DFT results

r2SCAN predicts that Rb2TeO2F4 (I4/m) (-1.6% uniaxial strain along [001]) has a static permittivity of 4.9.
HSE06 gives monoclinic CaC$_{2}$N$_{2}$Se$_{2}$ (C2/c, #15) a mean distance from Se to its nearest neighbour of 1.777 Å.
PET-OMAD-S (machine-learned potential) predicts that monoclinic Ga$_{2}$Al$_{2}$N$_{3}$Sb (C2, #5) has an energy of formation of -0.40 eV per atom.
r2SCAN+D3(BJ) predicts that trigonal HfSn$_{3}$SSe$_{7}$ (P3m1, #156) (-1.2% (0001) biaxial strain) (remark: without LO-TO splitting) has a top optical phonon of 328 cm⁻¹.
r2SCAN predicts that tetragonal AlInN$_{2}$ (P$\bar{4}$m2, #115) (+1% uniaxial deformation along [100]) has a lowest optical phonon at the zone centre (negative if imaginary) of 211.0 cm⁻¹, a mean electronic relative permittivity of 5.685 and a long-wavelength refractive index (mean over directions) of 2.384.
r2SCAN+rVV10 gives monoclinic C$_{6}$Br$_{4}$O$_{6}$Ru$_{2}$ (C2/m, #12) (at 2 gigapascals) a theoretical band gap of 2.53 eV.
r2SCAN+rVV10 gives monoclinic Mo$_{3}$Te$_{2}$SSe$_{3}$ (Cm, #8) an energy of formation of -0.65 eV per atom.
TASK gives tetragonal Sr$_{3}$Sc$_{2}$Au$_{2}$O$_{5}$Se$_{2}$ (I4/mmm, #139) a theoretical band gap of 1.22 eV.
PBEsol gives ZrTiBSe (P-6m2) an energy of formation of -1.05 eV per atom.
r2SCAN+SOC predicts that rhombohedral CaYIr$_{3}$Rh (R3m, #160) has an energy of formation of -0.71 eV per atom.
PBEsol gives TaW3 (Immm) (+2% biaxial strain in the (001) plane) a density of states within about 0.2 eV of the Fermi level of 0.379 states/eV per atom, a mean Fermi velocity of 7.607 10⁵ m/s, an energy relative to the unstrained cell of 18.38 meV/atom and a mean in-plane stress, positive in tension of 8.890 GPa.
PBEsol+DMFT gives rhombohedral CuCd$_{2}$Zn$_{3}$O$_{6}$ (R3, #146) a largest lasting moment of a d shell in the paramagnet of 0.943 μB and a largest instantaneous moment of a d shell of 0.977 μB.
PBEsol predicts that AuSn2 (R-3m) (remark: without LO-TO splitting) has a top optical phonon of 110 cm⁻¹.
PBEsol predicts that monoclinic Ag$_{2}$B$_{2}$Te$_{3}$Se (C2, #5) (remark: doubtful) has a mean electronic relative permittivity of 11.55 and a long-wavelength refractive index (mean over directions) of 3.399.
HSE06 predicts that cubic ScZn$_{4}$Al (F$\bar{4}$3m, #216) has an energy of formation of -0.10 eV per atom.
WC predicts that tetragonal Hf$_{2}$GaSb$_{3}$ (P$\bar{4}$m2, #115) (at 1.5 gigapascals) has a theoretical band gap of 0.00 eV.
LAK gives orthorhombic Hf$_{2}$MoIn (Cmmm, #65) a density of states within about 0.4 eV of the Fermi level of 0.482 states/eV per atom.
In experiments on unstrained ZnIn2S4 (R3m), the band gap is 2.86 eV (single crystal, optical absorption at room temperature). TASK gives 3R-ZnIn$_{2}$S$_{4}$ (+1.5% equibiaxial strain in (0001), other strain components zero) a theoretical smallest direct gap of 1.014 eV.
rev-vdW-DF2 predicts that tetragonal VMo$_{2}$W$_{3}$ (P4/mmm, #123) has a density of states within about 0.2 eV of the Fermi level of 0.500 states/eV per atom.
PBEsol predicts that tetragonal Hf$_{2}$Ti$_{2}$CN$_{3}$ (P4mm, #99) (remark: without LO-TO splitting) has a top optical phonon of 665 cm⁻¹.
HSE06 predicts that BeCN2 (I-4m2) has a theoretical smallest direct gap of 5.499 eV.
HSE06 predicts that rhombohedral TaNbCo$_{3}$Cu (R3m, #160) has a theoretical band gap of 0.00 eV.
r2SCAN gives Mn3Mo (Immm) (remark: doubtful) a density of states within about 0.2 eV of the Fermi level of 0.638 states/eV per atom, a mean Fermi velocity of 3.179 10⁵ m/s, a spin polarisation near the Fermi level of -26.71 % and a largest spin moment on one atom of 3.376 μB.
r2SCAN+rVV10 gives monoclinic Hf$_{2}$S$_{3}$Se (Pm, #6) a volume of 23.1 Å³ per atom.